## PdF2 (Pa-3)
HSE06 hybrid DFT results
theoretical band gap E_g: 3.0 eV

## CsGaHf2Si9Te2Ti4 (P-4m2)
r2SCAN meta-GGA results
volumetric mass density: 6.09 g/cm³
energy above the convex hull of competing phases: 73 meV/atom
cohesive energy of the solid: 4.93 eV per atom
density of states at the Fermi level: 0.19 per eV per atom

## BaFeGe2Mn4Sb (P4/nmm)
r2SCAN meta-GGA results
theoretical band gap E_g: 0.0 eV

## CsAcO2 (R-3m), (0001) surface
r2SCAN+rVV10 results
γ_surf: 0.5 J/m2

## Ru8Cu (P-3m1)
r2SCAN meta-GGA results
volumetric mass density: 12.04 g/cm³
energy above the convex hull of competing phases: 37 meV/atom
cohesive energy of the solid: 5.99 eV per atom
density of states at the Fermi level: 0.77 per eV per atom

## AlNb26S48Ti2 (P-31m)
r2SCAN meta-GGA results
B_0: 77 GPa

## Be3Ni(111) surface (Fm-3m), spin-restricted
r2SCAN meta-GGA results
E_vac − E_F: 4.6 eV

## CaO3Pd (Pnma), La incorporated on the Ca sublattice
the study of a defect (r2SCAN, against HSE06's band edges) results
mid-gap defect formation energy in the most favourable chemical-potential limit: -0.77 eV

## NaO7P2Rh (P21/c)
r2SCAN+rVV10 results
magnetic moment per atom: 0.0 Bohr magnetons per atom

## F2Hf2N3Sc2(0001) surface (R-3m)
the study of adsorption in HSE06+D4 (starting from r2SCAN's structures) results
ΔE_ads of H (HSE06-D4): 0.53 eV

## MgN2W(10-1) surface (P21/m)
r2SCAN+rVV10 results
E_vac − E_F: 3.5 eV

## Ir3Si4 (I4122)
DFT (PBEsol) results
volumetric mass density: 11.06 g/cm³
energy above the convex hull of competing phases: 127 meV/atom
density of states at the Fermi level: 0.56 per eV per atom
experiment: Ir3Si4 (Rh3Si4 type, Pnma): density = 11.36 g/cm³ (powder, X-ray density)

## O6RhTiV (P21)
r2SCAN meta-GGA results
E_f: -2.3 eV per atom

## Cl6In8S5Se (P31m)
an optimally tuned hybrid with spin-orbit coupling results
theoretical band gap E_g: 3.1 eV

## B2Br24Cl6F8GaRb31 (R3m)
r2SCAN+rVV10 results
magnetic moment per atom: 0.0 Bohr magnetons per atom

## CsNdTe2 (R-3m)
vdW-DF-cx results
remark: 4f moments left out
magnetic moment per atom: 0.0 Bohr magnetons per atom

## CaLaN (F-43m)
r2SCAN+rVV10 results
volume: 24 Å3/atom

## Be4Se3Te(11-20) surface (R3m)
r2SCAN+rVV10 results
IP: 5.6 eV

## Cl6TlY (P21/c)
r2SCAN+rVV10 results
volume: 26 Å3/atom

## boron trioxide (Pc)
r2SCAN meta-GGA results
volume: 13 Å3/atom
experiment: B2O3 (P3121): volume = 9.05 Å³/atom (diffraction)

## chromium germanium carbide MAX phase
DFT (PBEsol) results
volume: 11 Å3/atom

## yttrium molybdate (C2/c)
r2SCAN meta-GGA results
magnetic moment per atom: 0.0 Bohr magnetons per atom

## Sr3Sc2N4 (Pnna)
r2SCAN meta-GGA results
volume: 18 Å3/atom

## Mg3SSe2 (Cc)
HSEsol results
E_f: -1.5 eV per atom